Calculations on Be₄Al₃Si₅C₇N₃ in R3m with r2SCAN+rVV10 yield a magnetic moment per atom of 0.0 Bohr magnetons per atom. With DFT-r2SCAN, we obtain for Co₃Te₄ in Fd3̄m (remark: the magnetic order is undecided) a magnetic moment per atom of 0.0 Bohr magnetons per atom. With Meep, on r2SCAN+U with the gap of HSE06, we obtain for Cu₃Co₂AlO₆ in P3̄m1 (gap: HSE06, wavelength: 248, period: 100, width: 27, height: 150) a wire-grid polarizer extinction ratio at 248 nm of 47.4 dB and a WGP transmission T (λ = 248 nm) of 50 %. With DFT-r2SCAN, we obtain for YTaNb₂O₆ in C222₁ (temperature: 300) a phonon thermal conductivity along the c axis at room temperature from r2SCAN Boltzmann transport calculations of 9.47 W/(m·K). With r2SCAN+rVV10, we obtain for a (0001)-oriented surface of BiGe₂O₆ in P3̄1m a surface energy γ of 1.3 J m⁻². With r2SCAN+rVV10, we obtain for Ba₅AgBi₃ in P6₃/mcm a B0 of 28 GPa. Calculations on Li3Rh in P63/mmc with DFT-r2SCAN yield a calculated density of 3.41 g cm⁻³, an energy above the lowest-energy combination of other phases of 200 meV per atom, an E_coh of 2.46 eV per atom and a density of states at the Fermi level of 0.147 per eV per atom. Calculations on BiGeTe₃ in Cmc2₁ (temperature: 300) with r2SCAN+rVV10 yield a r2SCAN-BTE phonon thermal conductivity at room temperature, maximised over all directions of 2.70 W/(m·K), an isotropic average of the lattice thermal conductivity tensor at room temperature without isotopic disorder (phonon Boltzmann equation, r2SCAN meta-GGA) of 2.02 W/(m·K), a τ_4ph⁻¹/τ_tot⁻¹ for heat-carrying modes (r2SCAN-BTE, T = 300 K) of 9.0 %, a phonon mean free path at 50% cumulative lattice thermal conductivity at room temperature (BTE, r2SCAN) of 48.7 nm, an a-axis lattice thermal conductivity at room temperature (r2SCAN, phonon BTE) of 2.51 W/(m·K) and a BTE-calculated b-direction phonon thermal conductivity κph at room temperature in r2SCAN of 2.70 W/(m·K). With r2SCANh, we obtain for Li₃Ta₃OS₂F₁₂ in Cc a magnetic moment per atom of 0.0 Bohr magnetons per atom. Calculations on Cu3Be in P4/mmm with DFT-r2SCAN yield a cell volume per atom of 10 Å³/atom. With Boltzmann equation in r2SCAN, we obtain for TlIO3 in R3m (temperature: 300) a mean relative phonon linewidth at room temperature (BTE, r2SCAN) of 33.07 %. With DFT-HSE06, we obtain for SbBrF₂ in P2₁ a calculated Eg of 5.1 eV. Calculations on BaSr₂GaO₄F in I4/mcm with DFT-HSE06 yield a calculated direct band gap of 5.86 eV. Calculations on Mn₃Al₄Ge₂ in C2 with DFT-r2SCAN yield a calculated density of 5.43 g cm⁻³, an energy above the lowest-energy combination of other phases of 97 meV per atom, an E_coh of 3.67 eV per atom and a density of states at the Fermi level of 0.37 per eV per atom. With DFT-HSE06, we obtain for YBiO₃ in R3c a calculated Eg of 4.3 eV. Experimentally, YBiO3 (defective fluorite-type cubic, Fm-3m) has a smallest direct gap of 3.6 eV (film, spectroscopic ellipsometry and optical transmission). With HSE06+D3, we obtain for Be₃I₄Br₂ in Pna2₁ a cell volume per atom of 30 Å³/atom.